Calculated properties

formula & space group & system & theory & result & experiment \\
\hline
Ag2HgPbS2Te2 & C2, No. 5 & -2% strain applied along the [010] axis & r²SCAN & lattice constant a 13.94 Å; lattice constant b 6.029 Å; lattice constant c 6.264 Å; density 6.611 g/cm³; mean distance to the nearest neighbour 2.605 Å; shortest distance from Pb to its first shell of neighbours 2.586 Å & - \\
germanium(IV) sulfide (GeS2) & P42/nmc, No. 137 & - & HSE06+D3 & lattice constant a 3.471 Å; lattice constant c 11.45 Å; density 3.291 g/cm³; mean distance to the nearest neighbour 2.229 Å; shortest distance from S to its first shell of neighbours 2.229 Å; longest distance from S to its first shell of neighbours 2.229 Å & a = 3.469, c = 10.975 Å (powder, Rietveld refinement); GeS2 (phase not stated): density 3.01 g/cm³ \\
C2N2Se2 & P212121, No. 19 & - & rev-vdW-DF2 & lattice constant a 4.857 Å; lattice constant b 6.431 Å; lattice constant c 15.56 Å; density 2.869 g/cm³; mean distance to the nearest neighbour 1.399 Å & a = 5.045, b = 6.46, c = 15.589 Å (125 K, diffraction, on the paper's own axes) \\
C2HBr5 & Pnma, No. 62 & pressure: 1.5 GPa & r²SCAN+D3(BJ) & lattice constant a 10.32 Å; lattice constant b 10.95 Å; lattice constant c 6.411 Å; density 3.893 g/cm³; mean distance to the nearest neighbour 1.674 Å; mean distance from the Br site to its first shell of neighbours 1.940 Å & - \\
TaNbV2Cr2 & Imm2, No. 44 & - & r²SCAN & lattice constant a 4.902 Å; lattice constant b 5.028 Å; lattice constant c 6.981 Å; density 9.260 g/cm³; mean distance to the nearest neighbour 2.602 Å & - \\
HfTaTi2O8 & C2/m, No. 12 & +4.5% equibiaxial strain in (001) & r²SCAN & lattice constant a 9.841 Å; lattice constant b 6.449 Å; lattice constant c 4.447 Å; density 6.864 g/cm³; mean distance to the nearest neighbour 2.023 Å; shortest distance from O to its first shell of neighbours 2.014 Å & - \\
InGaS3 & P61, No. 169 & +1% equibiaxial strain in (0001) & HSE & lattice constant a 6.859 Å; lattice constant c 18.03 Å; density 3.808 g/cm³; mean distance to the nearest neighbour 2.317 Å; shortest distance from In to its first shell of neighbours 2.502 Å; longest distance from In to its first shell of neighbours 2.681 Å & unstrained InGaS3 (hexagonal, P65): a = 6.6, c = 17.9 Å (single crystal, 100 K, single-crystal X-ray diffraction) \\
B20 iron monosilicide & - & pressure: 12 GPa & r²SCAN & lattice constant a 4.340 Å; density 6.818 g/cm³; mean distance to the nearest neighbour 2.230 Å; shortest distance from Fe to its first shell of neighbours 2.230 Å; longest distance from Fe to its first shell of neighbours 2.663 Å; change in volume -4.316 % & FeSi (P213) at ambient pressure: a = 4.495 Å, density 6.17 g/cm³ \\